## fluorite-type ScH2 in Fm-3m, +2% biaxial strain in the (001) plane
DFT (PBEsol) results
remark: without LO-TO splitting
maximum zone-center phonon frequency (no LO-TO splitting): 1190 cm^-1

## Li in Fm-3m
WC results
remark: doubtful: it includes the strain energy of another functional's geometry
relative energy vs. the R-3m polymorph: 4.08 meV atom⁻¹

## zinc-blende carborundum
vdW-DF-cx results
volume per atom: 10.6 Å3/atom
observed: volume 10.35 Å³/atom (diffraction)

## GST-124 (GeSb2Te4), sheet, biaxial strain ε∥ = +3%
DFT (PBEsol) results
average nearest-neighbor distance: 2.981 Å
thickness between the outermost atoms: 10.64 Å
shortest bond length from Ge to its first coordination sphere: 2.839 Å
longest Ge–neighbour distance in the first coordination sphere: 2.839 Å

## HfTiNb2N4 (hafnium titanium niobium nitride) in No. 10, (001)-plane biaxial strain: +1.5%
DFT (PBEsol) results
volume per atom: 10.7 Å3/atom

## boron monoarsenide (BAs), sheet
HSE06@PBE results
theoretical minimum direct band gap: 1.184 eV

## B2 GaRu in No. 221
PW91 results
volume per atom: 13.9 Å3/atom
observed: volume 13.64 Å³/atom (diffraction)

## Ti4Ni3P8 (titanium nickel phosphide) in No. 115, (001)-plane biaxial strain: -2.4%
PET-OMat-S (machine-learned potential) results
E_strain: 11.89 meV atom⁻¹
avg. in-plane stress (+ = tension): -6.146 GPa

## intermetallic KYAl8 in No. 12
DFT (r2SCAN) results
electronic density of states near the Fermi level (within about 0.2 eV): 0.240 states/eV per atom

## RbAgO (rubidium silver oxide) in No. 139
PBE+D4 results
theoretical minimum direct band gap: 1.484 eV

## intermetallic VFe2Al in No. 225, (110)-plane biaxial strain: -2%
SevenNet-l3i5 (machine-learned potential) results
E_strain: 8.141 meV atom⁻¹
avg. in-plane stress (+ = tension): -5.926 GPa

## Pd3Co3GeSi2 in No. 174
MACE-MPA-0 (machine-learned potential) results
enthalpy of formation: -0.44 eV per atom

## Mn3Co2O5 (manganese cobalt oxide) in No. 166
DFT (LDA) results
magnetic moment: 1.85 μB/atom

## intermetallic HfZr in No. 187, (0001)-plane biaxial strain: +3%
DFT (PBEsol) results
remark: without LO-TO splitting
maximum zone-center phonon frequency (no LO-TO splitting): 144 cm^-1

## Ca3AsSb in No. 25, (001)-plane biaxial strain: +1%
B3LYP results
theoretical energy gap: 1.77 eV

## Na3NbO8 (sodium niobium oxide) in No. 121
WC results
electron band mass: 2.41 m_0